Simulation summary

La6MoO12 (#148); MACE-MPA-0 (machine-learned potential); volume 16.2 Å³ per atom
MoCu4Al3 (#123); GGA-PBEsol; volume 13.0 Å³ per atom
Ba4Zn2SbAsBi2 (#8); PET-OMAD-S (machine-learned potential); volume 35.7 Å³ per atom
BaCaLa2Au (P4/mmm); PET-OMAD-S (machine-learned potential); volume 40.4 Å³ per atom
BeCd3Te2Se2 (#35); PBEsol+D3(BJ); volume 26.8 Å³ per atom
Ag2ICl (P4/mmm); GFN1-xTB (tight binding); volume 25.7 Å³ per atom
CuScSe2 (#122); PET-OMat-S (machine-learned potential); volume 24.6 Å³ per atom
InSc (#123); PBEsol+SOC; volume 21.6 Å³ per atom
BaSrZn2Sn2 (P-3m1); r²SCAN; volume 29.9 Å³ per atom
lutetium digermanate (#12); r²SCAN; volume 13.6 Å³ per atom [experiment: Lu2Ge2O7 (P41212): volume = 12.43 Å³/atom (diffraction)]
InSn (#123); DFT-LDA; volume 25.1 Å³ per atom
bismuth thiobromide (#11); HSE06+D3; volume 32.0 Å³ per atom [experiment: BiSBr (Pnma): volume = 26.00 Å³/atom (diffraction)]
Zr2PdAu (#123); r²SCAN; volume 18.9 Å³ per atom
SrRh2B2N (#139), pressure: 10 GPa; GGA-PBEsol; volume 11.8 Å³ per atom
Ba2MnH7 (#8); WC; volume 12.8 Å³ per atom
BaAuZn2 (#166); GGA-PBEsol; volume 24.2 Å³ per atom
CdZnIn4O8 (#160), +0.8% (0001) biaxial strain; r2SCAN+rVV10; volume 13.2 Å³ per atom
RbHI2 (I4/mcm); DFT-LDA; volume 33.5 Å³ per atom
ramsdellite titanium(IV) oxide, pressure: 10 GPa; GFN1-xTB (tight binding); volume 9.1 Å³ per atom [experiment: TiO2 (Pnma) at ambient pressure: volume = 11.43 Å³/atom (diffraction)]
ScW2B6 (#191); r2SCAN-L; volume 9.0 Å³ per atom
MgPb2SnS4 (P2/m), +1.2% uniaxial strain along [100]; SCAN; volume 23.7 Å³ per atom
RuGaGe (#216); r²SCAN; volume 16.7 Å³ per atom
V3Ni2 (#139); MEAM (force field); volume 12.6 Å³ per atom
Li2HfZn3 (#123); PET-OMAD-S (machine-learned potential); volume 15.0 Å³ per atom
ZrCoAs (F-43m), -1.2% biaxial strain in the (001) plane; r2SCAN-L; volume 16.2 Å³ per atom
BaCa5Ga2O2 (#139); vdW-DF3-opt1; volume 22.5 Å³ per atom
SrAl2O4 (Pnma); GGA-PBEsol; volume 10.1 Å³ per atom [experiment: SrAl2O4 (P21): volume = 13.71 Å³/atom (diffraction)]
W3VSi2C6 (#156), pressure: 2.5 GPa; HSE; volume 11.5 Å³ per atom
SiSTe (R-3m); HSE06+D3(BJ); volume 21.0 Å³ per atom
wurtzite BeS (P63mc); r²SCAN; volume 14.5 Å³ per atom
L10 CoPt; r²SCAN; volume 13.4 Å³ per atom [experiment: volume = 13.34 Å³/atom (diffraction)]
Rb4RhO4 (#12); r²SCAN; volume 21.1 Å³ per atom